compound; symmetry; case; experiment; method; remark; E_f [eV atom⁻¹]
GaLi2PTe; P4/mmm; -; -; SevenNet-0 (machine-learned potential); -; -0.50
HfSi2Ti; P2_1/m; -; -; SevenNet-0 (machine-learned potential); -; -0.82
Mg2O3Zn; C2/m; -; -; PBE+D3(BJ); doubtful: it includes the strain energy of another functional's geometry; -2.27
AlCaLaO4; I4mm; -; -; GGA-PBEsol; -; -3.29
LuS6V; Pm; -; -; PBE+D3(BJ); -; -0.98
GeSc2Se2S2; Imm2; -; -; GGA-PBE; -; -1.25
AlCoCuTi; P4mm; -; -; GGA-PBEsol; -; -0.37
BiSSbTe2; R3m; -; -; PBE+D3(BJ); -; -0.27
Ba2Mg3Zr2Co2; P2/m; -; -; PET-OMat-S (machine-learned potential); -; 0.11
GePb3Se8Sn4; -; atomically thin sheet; -; PET-MAD-S 1.6 (machine-learned potential); -; -0.41
FeSe; P4/nmm; -; formation enthalpy = -75.3 kJ/mol (298 K); MACE-MPA-0 (machine-learned potential); doubtful: it includes the strain energy of another functional's geometry; -0.26
AlHf2Zr; Pmm2; -; -; GGA-PBEsol; -; -0.16
Pb4S4Se3Sn4Te; I4/mmm; -; -; PET-OMAD-S (machine-learned potential); -; -0.45
Si4TaW; Cmmm; -; -; optB86b-vdW; doubtful: it includes the strain energy of another functional's geometry; -0.35
Sr3Ca3Au2Hg2; Amm2; -; -; PET-OMAD-S (machine-learned potential); -; -0.56
SnSi7; P-43m; -; -; GGA-PBEsol; -; 0.09
AlB2GaN4; P3m1; -; -; optB88-vdW; doubtful: it includes the strain energy of another functional's geometry; -0.89
AgCdSb3; I4mm; -; -; r2SCAN+SOC; doubtful: it includes the strain energy of another functional's geometry; 0.19
Ga8S2Se3Te3; Pm; -; -; PBE+D3(BJ); -; -0.48
MoNa2O6Zr; R3; -; -; revTPSS; doubtful: it includes the strain energy of another functional's geometry; -2.34
InAu2Bi; P-6m2; -; -; GGA-PBE; doubtful: it includes the strain energy of another functional's geometry; -0.12
Ga3In3S2Se4; Cm; -; -; PBE+D3; doubtful: it includes the strain energy of another functional's geometry; -0.61
Al3InN2P2; Pm; -; -; GGA-PBE; -; -0.53
BGaNSb; Pmn2_1; -; -; r²SCAN; -; 0.01
Au3Bi; Pmmn; -; -; revPBE; doubtful: it includes the strain energy of another functional's geometry; -0.01
Bi4ClO4P; C2/m; -; -; GGA-PBE; -; -0.92
AgAuNa6O4; Cmmm; -; -; MACE-MPA-0 (machine-learned potential); -; -1.16
Na6ZnGe2; C2/m; -; -; r²SCAN; -; -0.16
GePdPt; P-62m; -; -; GGA-PBEsol; -; -0.52
Ge5PbSe6Sn2Te2; Cm; -; -; rVV10; -; -0.27
ilmenite-type MgO3Sn; -; -; -; GGA-PBE; doubtful: it includes the strain energy of another functional's geometry; -1.95
Lu2O3; R-3c; -; Lu2O3 (Ia-3): formation enthalpy = -1878 kJ/mol, or -3.893 eV/atom (powder, 298 K, combustion calorimetry); r²SCAN; -; -3.83